r²SCAN run on Na1 P1 Sn1 (#186) finished: cell parameter a = 3.904 Å, c-axis length = 11.62 Å, ρ = 3.737 g cm⁻³, average nearest-neighbour interatomic distance = 2.722 Å, smallest interatomic separation = 2.607 Å [measured: a = 3.882, c = 11.68 Å (298 K, powder XRD)]
RPBE run on Co2 Hf1 (#227), Fe substituting for Co, 1 of 16 replaced (remark: doubtful) finished: spin polarization P close to the Fermi level = -30.30 %, net magnetic moment of the simulation cell (spin only) = 9.827 μ_B, maximum spin magnetic moment on a single atom = 1.781 μ_B
PBEsol run on (010)-oriented Co1 Si1 V1 surface (#62), 3.5 Å slab finished: γ_surf = 2.8 J/m^2
PBE run on CoNi4Si10 (Immm) finished: cell parameter a = 3.828 Å, unit cell dimension b = 5.413 Å, c-axis length = 19.15 Å
r2SCAN+rVV10 run on (001)-oriented Nb1 Ni1 O4 surface (#13), 9.9 Å slab finished: conduction band minimum below the vacuum level = 7.0 eV
PBEsol run on O3 Pd1 Sr2, (001)-oriented film, thickness of about 13 Å, with substitution of the outermost Sr by Ba (remark: doubtful: the gap is so narrow that the bands may be crossed or inverted) finished: computed minimum direct energy gap = 0.538 eV
PBEsol run on Li4Pt3Pd3B2 (P21), neutral B vacancy (site 1 of 2), 24-atom cell, from the pure elements finished: formation enthalpy = 1.1 eV
LDA run on (110)-oriented Fe1 Mn1 V2 surface (#123), 8.0 Å slab finished: computed band gap = 0.0 eV
PBEsol run on BN (F-43m), (110) surface, 7.6 Å film finished: average nearest-neighbour interatomic distance = 1.510 Å, film thickness t from the outermost nuclear positions = 6.369 Å, smallest interatomic separation = 1.454 Å
PBE+D4 run on ordered BaTe0.25Se0.75 (#221) finished: m_e* = 0.40 m₀
PBEsol run on S2 Ti1 V1, (010)-oriented film, ~12 Å thick, indexed on the ordered crystal's axes, outermost Ti replaced by Zr finished: average nearest-neighbour interatomic distance = 2.355 Å, thickness t measured between outermost atomic centres = 10.96 Å, substituent–host nearest-neighbor distance in the film = 2.392 Å
PBE run on W2MoS5Se (Cm) (remark: doubtful: it includes the strain energy of another functional's geometry) finished: ΔE_f = -0.8 eV per atom
LDA run on (010)-oriented Sr2PbO4-type cadmium stannate surface, 14.9 Å slab finished: ionization potential = 6.2 eV
PBEsol run on (100)-oriented Al4 Ni3 Pt1 surface (#65), 14.6 Å slab finished: vacuum work function = 4.3 eV
PBEsol run on (001)-oriented C1 N2 Nb2 Zr1 surface (#139), 6.7 Å slab finished: vacuum work function = 2.8 eV
vdW-DF run on Hf2VSe6 (C2/m) finished: N(E) within ~0.2 eV of E_F = 0.514 states/eV per atom, spin polarization P close to the Fermi level = 79.33 %, maximum spin magnetic moment on a single atom = 1.432 μ_B
PW91 run on (10-10)-oriented ordered W0.5Mo0.5Si surface (#164), 8.1 Å slab (remark: doubtful: it includes the strain energy of another functional's geometry) finished: γ_surf = 2.1 J/m^2
PBE run on (11-20)-oriented EuGe2-type calcium disilicide surface, 9.7 Å slab finished: average nearest-neighbour interatomic distance = 2.631 Å, film thickness t from the outermost nuclear positions = 8.219 Å, smallest interatomic separation = 2.366 Å
PBE run on Bi1 Br1 O4 Sc2 (#123) finished: direction-averaged hole mass m_h (harmonic mean) = 1.360 m₀, Hill shear modulus = 22.65 GPa, isotropic Young's modulus in the Voigt–Reuss–Hill (VRH) scheme = 62.85 GPa, second-order elastic constant C11 = 153.3 GPa, second-order elastic constant C12 = 85.19 GPa
PET-OMat-S (machine-learned potential) run on Al1 N2 Ti6 Tl1 (#225) finished: mean atomic volume = 15 Å^3/atom
PBE0@PBE run on Li3 O6 Sb1 Zn2 (#12) finished: computed band gap = 5.0 eV
r2SCAN+D3(BJ)-ATM run on Ge2 Hf3 (#127), neutral N in an interstitial position, 30-atom simulation cell, Hf-rich chemical potentials (remark: doubtful: it includes the strain energy of another functional's geometry) finished: formation enthalpy = -2.7 eV
PBE run on Sr3Ca3Hg4 (Amm2) finished: N(E) within ~0.4 eV of E_F = 0.841 states/eV per atom
PBE run on (100)-oriented Pb6 S3 Se2 Te1 surface (#12), 6.4 Å slab finished: computed band gap = 0.0 eV
MACE-MPA-0 (machine-learned potential) run on CaCO (I4mm), (100) surface, 3.6 Å film finished: γ_surf = 0.7 J/m^2
HSE06@PBE run on (001)-oriented ordered Zr0.5Hf0.5O2 surface (#13), 7.9 Å slab finished: conduction band minimum below the vacuum level = 1.7 eV
GLLB-SC run on Cd2HgCl6 (C2/m), sheet, 2 layers finished: computed band gap = 4.7 eV
r²SCAN run on As3 Ga4 In2 N3 (#8), S substituting for As (4-fold site), 16.7% S substitution finished: computed highest occupied to lowest unoccupied eigenvalue gap = 0.000 eV
MACE-MPA-0 (machine-learned potential) run on (010)-oriented Al2 Ga1 In1 Sb4 surface (#8), 6.6 Å slab finished: γ_surf = 0.4 J/m^2
r²SCAN run on Ge1 Si4 W3 Zr1 (#8) finished: mean atomic volume = 15 Å^3/atom
RPBE run on (110)-oriented Mg1 Mn1 N2 surface (#122), 8.0 Å slab (remark: doubtful) finished: N(E) within ~0.2 eV of E_F = 0.682 states/eV per atom
rev-vdW-DF2 run on (100)-oriented tetragonal strontium titanate surface (#140), 5.5 Å slab finished: conduction band minimum below the vacuum level = 2.6 eV [measured: SrTiO3 (perovskite, Pm-3m): electron affinity = 4.1 eV (single crystal)]